DFT results

TlBi (P4/mmm)
functional: PBEsol
near-Fermi-level density of states (DOS, window half-width ≈ 0.4 eV): 0.504 states/eV per atom

LaCoP3 (C2/m)
functional: MACE-MPA-0 (machine-learned potential)
V/N: 21.1 A^3/atom

NbSSe (P-6m2)
functional: PBE+D3(BJ)
density: 5.678 g cm⁻³
mean distance to the closest neighbouring atom: 2.529 angstrom
lattice parameter a: 3.358 angstrom
lattice constant c: 12.21 angstrom
mean Nb-site bond distance (CN = 6): 2.529 angstrom

ordered Ge1.5Si1.5N4 (C2)
functional: PET-OMat-S (machine-learned potential)
compression modulus: 216 GPa

Si6Ge3CSn2 (Cm), ε_biax = -0.75% in the (001) plane
functional: r²SCAN
near-Fermi-level density of states (DOS, window half-width ≈ 0.4 eV): 0.095 states/eV per atom
energy relative to the unstrained structure: 1.404 meV per atom
mean in-plane normal stress in the tension-positive convention: -1.356 GPa

SnMnCu2 (Ama2), +1.5% uniaxial deformation along [100]
functional: PET-OMat-S (machine-learned potential)
remark: not the ground state
V/N: 15.0 A^3/atom
lab value: unstrained SnMnCu2 (Fm-3m): volume 14.72 Å³/atom (diffraction)

SnSiGe2 (Pm), +0.75% biaxial strain in the (100) plane
functional: PBE
near-Fermi-level density of states (DOS, window half-width ≈ 0.4 eV): 0.079 states/eV per atom
energy relative to the unstrained structure: 1.036 meV per atom
mean in-plane normal stress in the tension-positive convention: 0.903 GPa

K2NaAlF6 (Fm-3m)
functional: PBE0@PBE
calculated lowest direct band-gap energy E_dir: 10.31 eV

In4P3N (P-43m), ε_biax = -1.6% in the (001) plane
functional: MACE-MPA-0 (machine-learned potential)
V/N: 23.1 A^3/atom

LiCo6P4 (P-6m2)
functional: r²SCAN
near-Fermi-level density of states (DOS, window half-width ≈ 0.4 eV): 0.524 states/eV per atom

Cd3CuNiP10 (R3m)
functional: PBE
lattice parameter a: 7.467 angstrom
lattice constant c: 18.19 angstrom

SnTiS4 (Imma), -1% uniaxial deformation along [001]
functional: PBE
lattice parameter a: 6.994 angstrom
length of lattice vector b: 7.464 angstrom
lattice constant c: 10.28 angstrom
density: 3.648 g cm⁻³
mean distance to the closest neighbouring atom: 2.480 angstrom
shortest Sn–X distance (X in the first shell): 2.576 angstrom